Computed values

Compound, Space group, Case, Theory, Remark, Result, expt.
BaLuCuSe3, Cmcm, "gap: HSE06, wavelength: 589, thickness: 500", DFT (r2SCAN), -, theoretical Kane parameter Ep for the transition across the lowest direct bandgap 0.00 eV, -
infinite-layer SrFeO2, P4/mmm, start: r²SCAN, spin-polarised G0W0@r²SCAN, -, "E(lowest empty d) − E_CBM (G0W0, r2SCAN starting point) 1.66 eV", -
monoclinic NiPS₃, "C2/m, #12", -, hybrid DFT (HSE06), -, theoretical energy band gap 3.0 eV, "band gap = 1.6 eV (monoclinic, approximate)"
orthorhombic UPdGe, "Pnma, #62", -, DFT (r2SCAN), -, energy liberated by reaction with solid H2O 2.47 eV per molecule, -
LaPd2Al3, P6/mmm, -, DFT (PBE), -, crystallographic density Dx 6.35 g cm⁻³; E_hull (compound itself excluded from the hull) -45 meV per atom; E_coh per atom 4.50 eV per atom; DOS at the Fermi level 0.47 per eV per atom, -
tetragonal NdCu₂Ge₂, "I4/mmm, #139", -, DFT (r2SCAN), -, average volume per atom 17 Å3/atom, -
tetragonal Cr₂W₂N₅, "I4/mmm, #139", -, DFT (r2SCAN), -, total magnetic moment per atom 0.0 μ_B/atom, -
orthorhombic WRe₂B, "Pnma, #62", -, DFT (PBE), -, total magnetic moment per atom 0.0 μ_B/atom, -
CuAl2-type Zr₂Ni, -, -, DFT (r2SCAN), -, total magnetic moment per atom 0.0 μ_B/atom, -
cubic NaBC₄N₄, "Fd-3m, #227", -, hybrid DFT (HSE06), -, theoretical energy band gap 8.2 eV, -
KYb2NiO5, P21, -, r²SCAN+U, -, crystallographic density Dx 7.74 g cm⁻³; E_hull (compound itself excluded from the hull) 103 meV per atom, -
10H-SiC, "P3m1, #156", -, hybrid DFT (HSE06), -, "theoretical smallest direct band-gap energy Eg,dir 4.12 eV", "SiC (3C, F-43m): smallest direct gap = 6.0 eV (298 K)"
Cs2Fe2WO7, C2, -, DFT (PBE), -, largest atomic magnetic moment 3.16 μ_B; saturation magnetization 0.00 T; min(E_non-FM) − EFM -655 meV per magnetic atom, -
cubic Li₂HgSn, "Fm-3m, #225", -, DFT (r2SCAN), -, average volume per atom 19 Å3/atom, -
tetragonal EuSO₄, "P4/n, #85", -, r²SCAN+rVV10, -, largest atomic magnetic moment 6.80 μ_B; saturation magnetization 1.10 T; min(E_non-FM) − EFM 1 meV per magnetic atom, -
KTlTe2, I4/mcm, -, r²SCAN with spin-orbit coupling, -, r2SCAN spin splitting at the valence band maximum 0.000 meV; Rashba parameter at the VBM (r2SCAN) 0.00 eV Å; CB-edge spin splitting Δc from r2SCAN 0.000 meV; r2SCAN Rashba coefficient αR at the CBM 0.00 eV Å; valley splitting Δv of the valence band edge at the r²SCAN level 0.000 meV, -
trigonal CaGaSiH, "P3m1, #156", -, r²SCAN+rVV10, -, average volume per atom 17 Å3/atom, volume = 17.26 Å³/atom (diffraction)
tetragonal ordered CoI₀.₅Br₂.₅, "P4₁2₁2, #92", -, "a learned potential, harmonic, on a structure that the potential relaxed and DFT didn't", -, "lowest Γ-point optical phonon frequency from a machine-learned potential (negative if imaginary) 33 cm^-1; maximum phonon frequency at Γ from a machine-learned interatomic potential (no NAC) 303 cm^-1; lowest phonon frequency at cell-doubling wavevectors from a machine-learning potential (negative if imaginary) 20 cm^-1; frequency of the most unstable phonon mode with a machine-learned interatomic potential (negative, or 0 if all modes are stable) 0 cm^-1; maximum phonon frequency (machine-learning potential) 303 cm^-1; average phonon frequency from a machine-learning interatomic potential 162 cm^-1", -
orthorhombic KI₃, "Amm2, #38", -, DFT (r2SCAN), -, E_form -0.8 eV per atom, KI3 (phase not stated): formation enthalpy = -320.7 kJ/mol (298 K)
cubic Sc₂CdGa, "Fm-3m, #225", -, DFT (r2SCAN), the magnetic order is undecided, largest atomic magnetic moment 0.10 μ_B; saturation magnetization 0.04 T; abs(P(EF)) 6 %; min(E_non-FM) − EFM 0.6 meV per magnetic atom, -
tetragonal HgHCl, "P4/nmm, #129", -, hybrid DFT (HSE06), -, "theoretical smallest direct band-gap energy Eg,dir 5.34 eV", -
orthorhombic BaBe₂(BO₃)₂, "Fddd, #70", -, DD-RSH-CAM with spin-orbit coupling, -, theoretical energy band gap 9.7 eV, -
orthorhombic KCaI₃, "Cmcm, #63", -, DFT (PBE), -, theoretical energy band gap 3.6 eV, -
monoclinic K₂PbO₂, "Cm, #8", -, HSE06+D3, -, total magnetic moment per atom 0.0 μ_B/atom, -